Calculations on C4HClN2S2 (P2_1/c, #14) (pressurized to 1 GPa) with r²SCAN+D3(BJ) yield an average volume per atom of 14.9 Å³ per atom. When C4HClN2S2 (P21/c) at ambient pressure is measured, the volume is 16.40 Å³/atom (100 K, diffraction).
Calculations on Zr4TiO5 (C2/m, #12) with PBEsol yield an average volume per atom of 12.6 Å³ per atom.